Relaxed structures from a DFT study of interstitial Pt in Si2ON2 (Cmc21)

They can include metastable forms and reference structures, such as a clean host or a free molecule. Learned potentials proposed many of the starting structures, and made any amorphous part.

A periodic cell (N32O16PtSi32, charge -1, atomic moments summing to 0.7 μB), relaxed in r2SCAN with forces of up to 0.21 eV/Å left:
81
Lattice="8.8846 -5.5009 0 -8.8846 -5.5009 0 0 -5.5009 -9.712" pbc="T T T"
O 0.003 -15.331 -9.545
O -4.487 -12.6 -9.519
O 4.491 -12.598 -9.519
O 0.002 -9.818 -9.529
N -2.566 -14.46 -9
N 2.572 -14.461 -9
N -6.97 -11.688 -8.984
N 6.974 -11.687 -8.984
N -2.078 -11.632 -8.961
N 2.08 -11.635 -8.962
N -2.476 -8.926 -8.978
N 2.482 -8.928 -8.978
Pt 0.003 -12.829 -8.799
Si -5.995 -9.072 -7.304
Si -2.844 -9.113 -7.306
Si 2.849 -9.114 -7.306
Si 6 -9.07 -7.304
Si -1.572 -6.333 -7.304
Si 1.576 -6.333 -7.304
Si -1.372 -11.915 -7.211
Si 1.377 -11.916 -7.211
O -4.424 -9.412 -7.054
O 4.429 -9.41 -7.054
O 0.002 -6.643 -7.043
N -6.923 -10.325 -6.559
N -1.901 -10.329 -6.566
N 1.907 -10.331 -6.566
N 6.928 -10.324 -6.559
N -2.491 -7.579 -6.56
N 2.495 -7.58 -6.56
N -2.504 -13.081 -6.54
N 2.509 -13.082 -6.54
O 0.002 -11.985 -6.182
Si -1.537 -10.188 -4.894
Si 1.542 -10.189 -4.894
Si -6.011 -7.425 -4.881
Si -2.864 -7.44 -4.888
Si 2.869 -7.441 -4.889
Si 6.016 -7.424 -4.881
Si -1.574 -4.676 -4.889
Si 1.58 -4.677 -4.888
O -4.433 -7.122 -4.626
O 4.438 -7.122 -4.627
O 0.003 -4.373 -4.648
O 0.003 -9.792 -4.527
N -1.983 -11.67 -4.111
N 1.988 -11.671 -4.111
N -6.396 -8.936 -4.122
N -2.492 -8.944 -4.133
N 2.497 -8.945 -4.133
N 6.403 -8.935 -4.122
N -1.954 -6.185 -4.133
N 1.959 -6.187 -4.133
Si -2.876 -9.081 -2.466
Si 2.88 -9.083 -2.466
Si -7.305 -6.322 -2.463
Si -1.577 -6.338 -2.461
Si 1.581 -6.338 -2.462
Si 7.309 -6.32 -2.463
Si -2.85 -3.581 -2.454
Si 2.855 -3.582 -2.454
O 0.002 -6.679 -2.254
O 0.002 -12.121 -2.227
O -4.452 -9.394 -2.216
O 4.457 -9.394 -2.216
N -1.966 -10.324 -1.695
N 1.97 -10.325 -1.695
N -6.42 -7.582 -1.697
N -2.502 -7.574 -1.695
N 2.506 -7.575 -1.695
N 6.424 -7.58 -1.697
N -1.933 -4.827 -1.706
N 1.937 -4.828 -1.706
Si -2.912 -7.416 -0.019
Si 2.916 -7.417 -0.02
Si -7.286 -4.672 -0.029
Si -1.577 -4.679 -0.021
Si 1.581 -4.68 -0.021
Si 7.292 -4.671 -0.03
Si -2.828 -1.93 -0.027
Si 2.833 -1.932 -0.027

A periodic cell (N32O16PtSi32, charge +1, atomic moments summing to 0.9 μB), relaxed in r2SCAN with forces of up to 0.16 eV/Å left:
81
Lattice="8.8846 -5.5009 0 -8.8846 -5.5009 0 0 -5.5009 -9.712" pbc="T T T"
O 0.007 -15.43 -9.473
O 4.403 -12.571 -9.45
O 0.002 -9.741 -9.467
O -4.402 -12.577 -9.448
Pt -0.019 -13.059 -9.259
N -2.427 -14.425 -8.973
N 2.446 -14.435 -8.972
N -6.911 -11.715 -8.963
N -1.802 -11.712 -8.966
N 1.794 -11.727 -8.969
N 6.915 -11.708 -8.963
N -2.551 -8.954 -8.975
N 2.556 -8.963 -8.975
Si -6.054 -9.081 -7.287
Si -2.913 -9.071 -7.291
Si 2.92 -9.076 -7.292
Si 6.063 -9.076 -7.288
Si 1.574 -6.35 -7.291
Si -1.57 -6.346 -7.291
Si -1.547 -11.802 -7.212
Si 1.552 -11.807 -7.213
O -4.484 -9.401 -7.071
O 4.494 -9.399 -7.077
O 0.002 -6.699 -7.079
O 0.003 -11.957 -6.724
N -2.473 -13.068 -6.536
N 2.478 -13.074 -6.536
N -6.974 -10.325 -6.55
N -2.003 -10.299 -6.527
N 2.013 -10.306 -6.528
N 6.982 -10.319 -6.55
N -2.524 -7.565 -6.545
N 2.527 -7.571 -6.546
Si -1.569 -10.154 -4.864
Si 1.577 -10.158 -4.864
Si -6.026 -7.423 -4.858
Si -2.888 -7.417 -4.87
Si 2.894 -7.421 -4.871
Si 6.032 -7.419 -4.858
Si -1.564 -4.673 -4.869
Si 1.571 -4.678 -4.868
O 0.005 -9.808 -4.647
O -4.458 -7.098 -4.621
O 4.463 -7.098 -4.621
O 0.004 -4.365 -4.594
N -1.928 -11.674 -4.113
N 1.933 -11.68 -4.113
N -6.392 -8.936 -4.112
N -2.502 -8.921 -4.109
N 2.51 -8.926 -4.109
N 6.4 -8.931 -4.112
N -1.974 -6.171 -4.123
N 1.978 -6.177 -4.123
Si -1.577 -6.327 -2.467
Si 1.579 -6.331 -2.468
Si -2.875 -9.083 -2.446
Si 2.879 -9.086 -2.446
Si -7.311 -6.344 -2.443
Si 7.316 -6.34 -2.443
Si -2.869 -3.583 -2.445
Si 2.874 -3.589 -2.444
O 0.001 -6.662 -2.295
O 0.002 -12.166 -2.171
O -4.442 -9.418 -2.181
O 4.447 -9.415 -2.181
N -1.946 -10.326 -1.691
N 1.955 -10.333 -1.691
N -6.369 -7.578 -1.682
N -2.498 -7.564 -1.693
N 2.496 -7.57 -1.691
N 6.371 -7.572 -1.682
N -1.932 -4.824 -1.679
N 1.937 -4.83 -1.678
Si -2.85 -7.429 -0.026
Si 2.852 -7.436 -0.024
Si -7.279 -4.734 -0.027
Si 7.292 -4.73 -0.029
Si -1.553 -4.623 -0.022
Si 1.555 -4.632 -0.02
Si -2.909 -1.93 -0.015
Si 2.91 -1.938 -0.015
